DFT results

[HISS] rhombohedral LaScS2 [R-3m, No. 166]: volume = 21.0 Å³/atom
[SevenNet-l3i5 (machine-learned potential)] orthorhombic InAl4P3As2 [Imm2, No. 44], biaxially strained by -3.6% in the (001) plane: volume = 22.2 Å³/atom
[r2SCAN+rVV10] tetragonal Zr6Ti4AgPd [I4/mmm, No. 139]: volume = 19.7 Å³/atom
[DFT-LDA] monoclinic silver(I) carbonate, under 8 GPa: volume = 10.6 Å³/atom; vs lab value: Ag2CO3 (P21/m) at ambient pressure: volume 12.57 Å³/atom (diffraction)